DFT results

Within PBE0@PBE, α-quartz SiO2 is found to have a calculated Eg of 8.4 eV. Experimentally, SiO2 (P3121) has a band gap of 9.0 eV (quartz, approximate).
Within HSE06@PBE, the (11-20) surface of ZnCdS2 in R3m, rhombohedral (7.9 Å thick) is found to have a calculated Eg of 3.0 eV.
The (001) surface of NbYO4 in P2/c, monoclinic (7.9 Å thick) was studied in AM05, where its calculated Eg equals 3.5 eV. Measurements on NbYO4 (C2/c) find an optical gap of 4.4 eV (at an unstated temperature, from Tauc plots of transmittance, on a single crystal).
InLaSr2 in Fm-3m, cubic was studied in r²SCAN+rVV10, where its calculated Eg equals 0.0 eV.
Within HSE06@PBE, Ba2HfZrSO5 in Imma is found to have a calculated Eg of 3.9 eV.
Within HSEsol, AgBiO3 in R-3 is found to have a calculated Eg of 0.0 eV. In the lab, AgBiO3 (R-3) shows an optical gap of 0.87 eV (diffuse reflectance).
Ti2SrBaO6 in Fm-3m, cubic was studied in HSE06, where its calculated Eg equals 3.3 eV. Experimentally, Ba0.5Sr0.5TiO3 (alloy, Pm-3m) has an optical gap of 3.96 eV (film).
Within PBE, the (0001) surface of hcp Pd in P63/mmc (18.5 Å film) is found to have a calculated Eg of 0.0 eV. Experiment gives bulk Pd (phase not stated) a band gap of 0 eV (a metal, no gap).
Within HSE06, SiGeO4 in P63mc, hexagonal is found to have a calculated Eg of 6.0 eV.
The (0001) surface of beta-Si3N4 in P63/m (4.4 Å film) was studied in r2SCAN, where its calculated Eg equals 1.6 eV. In experiments on bulk Si3N4 (amorphous), the band gap is 5.0 eV (stoichiometric).
Within HSE06@PBE, RbO3Br in R3m, rhombohedral is found to have a calculated Eg of 5.4 eV.
Within PBE, the (11-20) surface of HgK4P2 in R-3m, rhombohedral (14.0 Å thick) is found to have a calculated Eg of 0.5 eV.
Cd6Se3Te2S in Cm, monoclinic was studied in vdW-DF-C09, where its calculated Eg equals 0.6 eV.
The (100) surface of Ru2CuAl6 in C2/m (8.4 Å film) was studied in WC, where its calculated Eg equals 0.0 eV.
W4SeS7 in R3m was studied in LDA, where its calculated Eg equals 0.8 eV.
A sheet of Sb2Te3 in R-3m (1 layer) was studied in HSE06, where its calculated Eg equals 1.0 eV. Experimentally, bulk Sb2Te3 (R-3m) has a band gap of 0.3 eV (300 K).
Within r2SCAN, the (001) surface of WMo in Imma (4.5 Å film) is found to have a calculated Eg of 0.0 eV.
A slab cut parallel to the (11-20) plane of AlB2 (~8 Å thick) was studied in LDA, where its calculated Eg equals 0.0 eV.
Within PBE, the (110) surface of GaAs (16.3 Å thick) is found to have a calculated Eg of 0.7 eV. Measurements on bulk GaAs (cubic, F-43m) find a band gap of 1.4 eV (298 K).
Within HSE06@PBE, Ge2SSe in Pmc21 is found to have a calculated Eg of 1.3 eV. When Ge2SSe (alloy, Pnma) is measured, the band gap is 1.38 eV (polarised absorption and photoreflectance).
Within HSE06, the (0001) surface of hexagonal WSi2 (4.4 Å thick) is found to have a calculated Eg of 0.0 eV. Experiment gives WSi2 (hexagonal, P6222) a band gap of 0.4 eV (film, thermal gap from intrinsic region above 800 K, metastable phase, sheet resistivity vs temperature).
The (001) surface of HfZrO4 in P21/m (21.4 Å film) was studied in RPBE (remark: doubtful: the cells may differ in a second way, such as a distortion that only some of them made, so their differences needn't come from the stated change), where its calculated Eg equals 3.8 eV.
The (001) surface of HfNb2O6 in P42/mnm, tetragonal (13.4 Å thick) was studied in HSE06 (remark: doubtful: the cells may differ in a second way, such as a distortion that only some of them made, so their differences needn't come from the stated change), where its calculated Eg equals 0.0 eV.
Within PBE, the (010) surface of WCa2N2 in C2/m, monoclinic (7.8 Å thick) is found to have a calculated Eg of 0.0 eV.
MoHfP2 in Imm2, orthorhombic was studied in LDA, where its calculated Eg equals 0.0 eV.
AlGaN2 in R3m, rhombohedral was studied in rSCAN, where its calculated Eg equals 3.0 eV.
Within LDA, CoRh in C2/m, monoclinic is found to have a calculated Eg of 0.0 eV.
Within PBE, the (0001) surface of Ru3Re in P63/mmc, hexagonal (4.3 Å thick) is found to have a calculated Eg of 0.0 eV.
Within rSCAN, nitratine (NaNO3) in R-3c, rhombohedral is found to have a calculated Eg of 3.5 eV.
TaYBr7Cl in P1, triclinic was studied in LDA, where its calculated Eg equals 1.4 eV.
The (010) surface of MgCdZnO3 in Cm (5.0 Å film) was studied in HSE06@PBE, where its calculated Eg equals 3.1 eV.
ZnSn3O4 in P-1, triclinic was studied in PBEsol, where its calculated Eg equals 0.8 eV.